compound; space group; case; method; remark; formation energy per atom [eV atom⁻¹]; measured
orthorhombic YFeO3; Pnma; -; BLYP; -; -2.55; -
hexagonal Laves phase HfAl2; -; -; BEEF-vdW; -; -0.46; -
Ba2NiWO6; Fm-3m; -; BEEF-vdW; -; -2.35; -
Yb2Ni12P7; P-6; -; LDA; -; -0.86; -
CsLaP4O12; P21; -; LDA; -; -2.78; -
skutterudite rhodium triantimonide; -; -; r2SCAN; -; -0.44; formation enthalpy -140 kJ/mol (give or take 0.022, by direct synthesis calorimetry)
AuCu3-type LuPd3; -; -; OFR2; -; -0.89; -
MnAl2O4 spinel; Fd-3m; -; revPBE; -; -2.41; formation enthalpy -2100.4 kJ/mol (cubic, 298 K)
β-uranium(VI) oxide; P2_1; -; RPBE; it relaxed far from the starting structure; -2.87; formation enthalpy -1220 kJ/mol (β)
FeAl2O4 (iron(II) aluminate); Fd-3m; -; r²SCAN+U; -; -2.86; formation enthalpy -1995.3 kJ/mol (298 K)
beryllonite (sodium beryllium phosphate); -; -; LDA; -; -2.77; -
1:2 ordered perovskite barium magnesium niobate; -; -; revPBE+D3; -; -2.92; -
RbClO3 (rubidium chlorate); R3m; -; HSE06; -; -0.69; formation enthalpy -392.3 kJ/mol (298.15 K)
cubic ETO; -; -; r²SCAN+D3; -; -3.50; -
BaDy2CuO5; Pnma; -; BLYP; -; -2.80; -
Re3B; Cmcm; -; BLYP; -; -0.12; -
hexagonal YAlO3; P63/mmc; -; SCAN; -; -3.57; YAlO3 (perovskite, Pnma): formation enthalpy -1813.4 kJ/mol (298 K)
Mo2C; Pbcn; -; BEEF-vdW; -; -0.11; formation enthalpy -52.3 kJ/mol (orthorhombic, 298 K)
CdO; Fm-3m; on the r2SCAN structure; RPA; -; -1.26; formation enthalpy -61.7 kcal/mol (monteponite, 298 K)
Cu3Au-type ScPt3; -; -; revPBE; -; -1.03; formation enthalpy -380 kJ/mol
α-zirconium monosilicide; Pnma; -; optB86b-vdW; -; -0.95; formation enthalpy -35 kcal/mol (B27 orthorhombic)
CaWO4 (calcium tungsten oxide); I4_1/a; -; r²SCAN0; -; -2.82; formation enthalpy -1623 kJ/mol (298 K)
HgSO4 (mercuric sulfate); Pmn2_1; -; revPBE+D3; -; -0.97; formation enthalpy -704.2 kJ/mol (orthorhombic, 298 K)
CsOH (cesium hydroxide); Cmc2_1; -; rev-vdW-DF2; -; -1.39; CsOH (Cmcm): formation enthalpy -417.73 kJ/mol (298 K)